Formula	Symmetry	measured	Theory	Result
brucite Mg(OH)<sub>2</sub>	-	a = 3.15, c = 4.783 Å (brucite, trigonal, 300 K, synchrotron powder X-ray diffraction)	vdW-DF3-opt2	lattice constant a 3.158 Å; unit cell dimension c 4.646 Å
orthorhombic Ag<sub>2</sub>CrO<sub>4</sub>	-	formation enthalpy = -731.74 kJ/mol (298 K)	r2SCAN	ΔE<sub>f</sub> -1.15 eV atom⁻¹
Ta<sub>3</sub>N<sub>5</sub>	Cmcm	volume = 12.73 Å³/atom (diffraction)	r2SCAN0	mean atomic volume 12.6 Å³ per atom
AgAuTe<sub>4</sub>	P2/c	bulk modulus = 41.1 GPa (low-pressure monoclinic P2/c, single crystal, 300 K, high-pressure XRD)	optB86b-vdW	bulk modulus 38 GPa
GdRh<sub>2</sub>Si<sub>2</sub>	I4/mmm	-	optB86b-vdW	ΔE<sub>f</sub> -1.10 eV atom⁻¹
Cs2AgInCl6 double perovskite	Fm-3m	-	rev-vdW-DF2	ΔE<sub>f</sub> -1.56 eV atom⁻¹
3C-GaP	-	electronic permittivity = 9 (zincblende, 298 K)	r2SCAN0	clamped-ion dielectric permittivity ε(∞) 8.41
ZB InAs	-	C44 = 39.6 GPa (cubic ZnS structure)	PBE0	c<sub>33</sub> 87.1 GPa; c<sub>44</sub> 40.1 GPa; c<sub>66</sub> 40.1 GPa